| Crystal | Space group | Method | Volume [Å³/atom] | measured |
|---|---|---|---|---|
| ZrGaSi₂ | I4/mmm, tetragonal | DFT (r2SCAN) | 17.1 | - |
| Sn₂GeO₆ | Pnnm, orthorhombic | r²SCAN+rVV10 | 11.1 | - |
| CaB2H8 | Ccce | DFT (r2SCAN) | 8.2 | - |
| NdRu₂O₅ | Pnma, orthorhombic | hybrid DFT (HSE06) | 12.2 | - |
| ZrCoPdIn | F-43m | DFT (r2SCAN) | 16.9 | - |
| Ba3SrCu2Se4 | P-1 | DFT (r2SCAN) | 30.5 | - |
| TiMn3RuP4 | P-1 | r²SCAN+rVV10 | 12.9 | - |
| ScPS4 | Pnna | r²SCAN+rVV10 | 24.0 | - |
| CuBe₃O₄ | I4̄2m, tetragonal | r²SCAN+U | 7.9 | - |
| SmPtGeBr₇ | Ibam, orthorhombic | r²SCAN+rVV10 | 35.7 | - |
| FePO₄ | I4₁md, tetragonal | r²SCAN+U | 9.0 | FePO4 (P3121): volume = 13.94 Å³/atom (diffraction) |
| LaNiRhAl₅ | Imm2, orthorhombic | DFT (r2SCAN) | 17.7 | - |